compound & space group & system & theory & remark & intrinsic resistivity at 300 K [uOhm cm] & experiment \\
\hline
TaWNb2 & Fm-3m & - & r²SCAN & - & 10.6 & - \\
hcp rhenium & - & at a pressure of 2.5 GPa & r²SCAN & - & 14.8 & Re (P63/mmc) at ambient pressure: resistivity = 19.3 μΩ cm (293 K, handbook value) \\
tetragonal lanthanum aluminum germanide & I4$_1$md, No. 109 & +2.4% biaxial strain parallel to (001) & PBEsol & doubtful & 52.8 & unstrained LaAlGe (body-centred tetragonal, LaPtSi type, I41md): resistivity = 68 μΩ cm (single crystal, 300 K) \\
trigonal Ag$_3$Sb & P$\bar{3}$m1, No. 164 & - & PBEsol & - & 9.5 & Ag3Sb (phase not stated): resistivity = 108 μΩ cm \\
trigonal V$_3$MoAl$_2$N$_2$ & P3m1, No. 156 & - & PBEsol & - & 44.4 & - \\
trigonal AlNbC$_2$ & P3m1, No. 156 & - & PBEsol & - & 61.7 & - \\
cubic titanium & Fm$\bar{3}$m, No. 225 & - & PBEsol & - & 36.1 & Ti (P63/mmc): resistivity = 39 μΩ cm (polycrystal, 273 K, handbook value) \\
B2 CuPd & Pm$\bar{3}$m, No. 221 & - & PBEsol & doubtful & 4.4 & resistivity = 5.48 μΩ cm (polycrystal, 295 K, resistometry) \\
anti-CdI2-type tantalum hemicarbide & - & - & PBEsol & - & 14.8 & resistivity = 49 μΩ cm (293 K) \\
C54-titanium disilicide & - & at a pressure of 6 GPa & PBEsol & - & 9.5 & TiSi2 (C54, Fddd) at ambient pressure: resistivity = 15 μΩ cm (approximate) \\
hcp Ag & P63/mmc & +3% uniaxial strain along [1-100] & r²SCAN & - & 2.1 & unstrained Ag (Fm-3m): resistivity = 1.59 μΩ cm (DC) \\
rock-salt ScSb & Fm-3m & -0.5% biaxial strain in the (110) plane & PBEsol & - & 15.0 & - \\
tetragonal YNi$_2$Si$_2$ & I4/mmm, No. 139 & - & PBEsol & - & 16.6 & - \\
fcc iridium & Fm$\bar{3}$m, No. 225 & - & r²SCAN & - & 4.7 & resistivity = 5.3 μΩ cm (298 K, near room temperature) \\
tetragonal IrPtNiAl$_3$ & P4mm, No. 99 & - & r²SCAN & - & 13.0 & - \\
orthorhombic TiMoCu$_2$ & Pmmm, No. 47 & - & PBEsol & - & 23.4 & - \\
tetragonal TaIrCo$_2$ & P4/mmm, No. 123 & - & PBEsol & - & 12.7 & - \\
tetragonal TiMoGe$_2$ & P4mm, No. 99 & - & PBEsol & - & 15.3 & - \\
C54 niobium disilicide & - & - & PBEsol & - & 25.4 & NbSi2 (P6222): resistivity = 50 μΩ cm \\
trigonal TaWMoN$_3$ & P3m1, No. 156 & - & PBEsol & - & 52.6 & - \\
AlB2-type hafnium diboride & - & under uniaxial strain of -2.4% in the [0001] direction, other dimensions fixed & PBEsol & - & 4.4 & unstrained HfB2 (P6/mmm): resistivity = 10 μΩ cm \\
hcp magnesium & - & +1.5% biaxial strain parallel to (10$\bar{1}$0) & PBEsol & - & 3.9 & unstrained Mg (hcp, P63/mmc): resistivity = 4.5 μΩ cm (293 K) \\
hexagonal lutetium & P6$_3$/mmc, No. 194 & - & r²SCAN & - & 50.9 & resistivity = 58.2 μΩ cm (hexagonal, 290 to 300 K) \\
B2 WMo & Pm$\bar{3}$m, No. 221 & - & r²SCAN & - & 6.2 & - \\
hexagonal TaNbCo$_6$ & P$\bar{6}$m2, No. 187 & - & PBEsol & - & 11.8 & - \\
rock-salt zirconium carbide & - & - & PBEsol & - & 16.1 & resistivity = 42 μΩ cm (298 K) \\
V2CN & P-6m2 & - & PBEsol & - & 13.9 & - \\
Ti$_2$InC MAX phase & - & - & PBEsol & - & 11.5 & resistivity = 20 μΩ cm (polycrystal, 295 K) \\
D022 TiAl3 & I4/mmm & - & PBEsol & - & 9.9 & TiAl3 (I4/mmm): resistivity = 20 μΩ cm (film, approximate value) \\
Zr2Ga & I4/mcm & on the lattice of Zr2Ni & PBEsol & - & 28.3 & - \\
rhombohedral W$_5$Ti$_3$ & R32, No. 155 & - & PBEsol & - & 138.4 & - \\
HfTaN2 & P-3m1 & - & PBEsol & doubtful & 22.6 & - \\